Simulation summary

rev-vdW-DF2 predicts that half-Heusler NiTiSi ((110) biaxial strain, ε = -3.6%) (remark: without LO-TO splitting) has an ω_max(Γ) of 393 cm^-1. Stillinger-Weber (force field) predicts that Hg3STe2 (I-4m2) (remark: without LO-TO splitting) has an ω_max(Γ) of 327 cm^-1. PBEsol predicts that Sn2ZnNi (P-3m1) (P = 5 GPa) (remark: without LO-TO splitting) has an ω_max(Γ) of 264 cm^-1. SevenNet-0 (machine-learned potential) predicts that TiAl2SrO6 (R32) (remark: without LO-TO splitting) has an ω_max(Γ) of 827 cm^-1. PBE gives a nanosheet of SnO (in-plane strain: -0.5%, biaxial) (remark: doubtful: the differences between the cells may be largely numerical noise or rounding; without LO-TO splitting) an ω_max(Γ) of 553 cm^-1. PW91 predicts that W2Zr (Fd-3m) ((001) biaxial strain, ε = -3.6%) (remark: without LO-TO splitting) has an ω_max(Γ) of 276 cm^-1. SevenNet-l3i5 (machine-learned potential) gives Cu2AgAl (P2/m) (remark: without LO-TO splitting) an ω_max(Γ) of 255 cm^-1. PBEsol gives 4H-SiC (remark: without LO-TO splitting) an ω_max(Γ) of 908 cm^-1. As measured, SiC (3-layer polytype, F-43m) has a highest zone-centre phonon of 795 cm⁻¹ (Raman). PET-OMat-S (machine-learned potential) predicts that CoCuRu (Imm2) (remark: without LO-TO splitting) has an ω_max(Γ) of 258 cm^-1. MACE-MPA-0 (machine-learned potential) predicts that Cu3HgC (Pm-3m) (-1.2% biaxial strain in the (001) plane) (remark: without LO-TO splitting) has an ω_max(Γ) of 471 cm^-1. r²SCAN predicts that Ga2NbSbO8 (Cm) (on the lattice of Al2NbSbO8) (remark: without LO-TO splitting) has an ω_max(Γ) of 996 cm^-1. r²SCAN gives TiSrO3 (P4mm) (remark: without LO-TO splitting) an ω_max(Γ) of 551 cm^-1. In experiments on TiSrO3 (cubic perovskite, Pm-3m), the highest zone-centre phonon is 544 cm⁻¹ (single crystal, 300 K, infrared ellipsometry).